Computed values

Al₂Ti₆N in Fm-3m was studied in MS-PBEl, where its theoretical band gap Eg equals 0.0 eV.
Within HSE, ordered MgS₀.₂₅Se₀.₇₅ in Pm-3m (uniaxial [110] strain of +1.6%) is found to have a theoretical band gap Eg of 2.7 eV.
SiP in R-3m was studied in evGW0@PBEsol, where its theoretical band gap Eg equals 1.1 eV. Experimentally, SiP (Cmc21) has a band gap of 1.71 eV.
Within GGA-PBEsol, Sn₃Si₂Ge in Imm2 (-1% biaxial strain parallel to (001)) is found to have a theoretical band gap Eg of 0.2 eV.
ordered In₀.₂₅Al₀.₅Ga₀.₂₅As₀.₅Sb₀.₅ in Pm ((010) in-plane biaxial strain of +1.5%, no out-of-plane cell relaxation) was studied in HSE, where its theoretical band gap Eg equals 0.6 eV.
PbSnGeTe₃ in Cc was studied in evGW0@r2SCAN, where its theoretical band gap Eg equals 0.5 eV.
Within AM05, SrTe in P63/mmc is found to have a theoretical band gap Eg of 1.9 eV. In experiments on SrTe (Fm-3m), the smallest direct gap is 3.6 eV (optical spectroscopy).
SnCdCu₂SSe₃ in Cm (uniaxial [010] strain of +1%) was studied in r2SCAN+rVV10 (remark: doubtful: the gap is so narrow that the bands may be crossed or inverted), where its theoretical band gap Eg equals 0.1 eV.